Calculated properties

| Compound | Symmetry | System | lab value | Functional | Remark | Result |
|---|---|---|---|---|---|---|
| orthorhombic ZrSn2SiO8 | Cmm2 | - | - | HSE06@PBE | - | calculated band gap 3.82 eV |
| monoclinic ordered Hf0.5Zr0.5SeTe | P2/m | - | - | rev-vdW-DF2 | - | V/N 27.7 Å³/atom |
| MoHfP2 | P-3m1 | +3.6% uniaxial strain along [11-20] | - | PET-OMat-S (machine-learned potential) | - | elastic strain energy 9.633 meV atom⁻¹; uniaxial tensile stress (negative in compression) 5.134 GPa |
| hexagonal Na2SeO | P-6m2 | at 10 GPa | - | DFT-r2SCAN | - | calculated smallest direct gap 0.594 eV |
| CsCl-type ThAs | - | - | - | DFT-r2SCAN | without LO-TO splitting | highest phonon wavenumber at q = 0 (without LO–TO splitting) 133 cm^-1 |
| trigonal Hf3Nb3C4 | P3m1 | at 7.5 GPa | - | MS2 | - | density of states within about 0.2 eV of the Fermi energy 0.464 states/eV per atom |
| GeO2 | Fm-3m | - | - | DFT-r2SCAN | - | density of states within about 0.2 eV of the Fermi energy 0.009 states/eV per atom |
| trigonal ordered Sn0.125Si0.375Ge0.5 | P3m1 | - | - | GFN1-xTB (tight binding) | - | density of states within about 0.2 eV of the Fermi energy 0.089 states/eV per atom |
| monoclinic MgSn5O6 | Cm | at 10 GPa | - | r2SCAN+D3(BJ) | - | first-shell O bond distance (max.) 2.184 Å; ΔV/V0 -14.94 % |
| orthorhombic Fe5Co4Ni | Cmmm | +2.4% biaxial strain in the (001) plane, other dimensions held | unstrained Fe5Co4Ni (alloy, Im-3m): saturation moment per atom = 2.126 μB (300 K, VSM saturation at room temperature) | RPBE | - | net magnetization 2.18 μ_B/atom |
| face-centered cubic Pd | - | at 6 GPa | Pd (cubic, Fm-3m) at ambient pressure: a = 3.89 Å, density = 12 g/cm³ (293 K) | DFT-r2SCAN | - | lattice constant a 3.873 Å; calculated density 12.17 g/cm^3; average nearest-neighbour interatomic distance 2.739 Å; minimum first-shell distance around Pd 2.739 Å; first-shell Pd bond distance (max.) 2.739 Å; ΔV/V0 -2.919 % |
| rhombohedral Os2CdZn4Ga | R-3m | - | - | DFT-PBE | - | ΔEf 0.32 eV per atom |
| Cu2PbSnSe4 | I-4 | - | - | DFT-PBE | - | calculated band gap 0.00 eV |
| tetragonal SrPbTi2O6 | P4/mmm | - | Pb0.5Sr0.5TiO3 (alloy): optical gap = 3.55 eV (film) | DFT-HSE06 | - | calculated band gap 3.23 eV |
| Li2HfCoP2 | P-4m2 | - | - | AM05 | - | density of states within about 0.2 eV of the Fermi energy 0.393 states/eV per atom; spin polarisation near the Fermi level -21.18 %; largest on-site spin moment 0.557 Bohr magnetons |
| monoclinic ordered Hg0.25Zn0.75S0.75Te0.25 | Cm | +0.75% uniaxial strain along [001] | - | HSE06+D3(BJ)-ATM | - | calculated smallest direct gap 0.912 eV |